First-principles data

Q: What does PBEsol give for zinc-blende SnGe?
A: The cell volume per atom is 28.5 Å^3/atom.

Task: estimate the GFN1-xTB (tight binding) result for tetragonal CoNi4Si10 in I4/m, no. 87.
Answer: cell volume per atom 15.0 Å^3/atom

Q: What does PBE give for tetragonal VNi9Al2 in P4/mmm, no. 123?
A: The cell volume per atom is 11.2 Å^3/atom.

Q: What does PET-OMat-S (machine-learned potential) give for rhombohedral Co3PtGeSi3 in R3, no. 146?
A: The cell volume per atom is 12.2 Å^3/atom.

Q: What does PBEsol give for wurtzite InN in P63mc (+3% biaxial strain in the (0001) plane)?
A: The cell volume per atom is 16.0 Å^3/atom.
When unstrained InN (P63mc) is measured, the volume is 15.39 Å³/atom (diffraction).

Task: estimate the PBEsol result for orthorhombic Pd5NiGe3 in Amm2, no. 38.
Answer: cell volume per atom 14.3 Å^3/atom

Q: What does PBEsol give for tetragonal AlGe2TaO6 in P4/mmm, no. 123 (at 20 GPa)?
A: The cell volume per atom is 10.5 Å^3/atom.

Task: estimate the PBEsol result for WO3 in Pm-3m (+2.4% biaxial strain in the (001) plane).
Answer: cell volume per atom 14.4 Å^3/atom
Measurements on unstrained WO3 (P21/c) find a volume of 13.22 Å³/atom (diffraction).

Q: What does r²SCAN+D4 give for LiCl in Pm-3m?
A: The cell volume per atom is 17.2 Å^3/atom.
In the lab, LiCl (Fm-3m) shows a volume of 17.00 Å³/atom (diffraction).

Q: What does PBE give for rhombohedral Ge2TeSe in R3m, no. 160 (-3% biaxial strain in the (0001) plane)?
A: The cell volume per atom is 25.3 Å^3/atom.

Task: estimate the PBE result for rhombohedral KInBrI in R3m, no. 160 (at 1.5 GPa).
Answer: cell volume per atom 37.8 Å^3/atom

Task: estimate the GFN1-xTB (tight binding) result for trigonal InGaN2 in P3m1, no. 156 (+2.4% uniaxial strain along [0001]).
Answer: cell volume per atom 15.1 Å^3/atom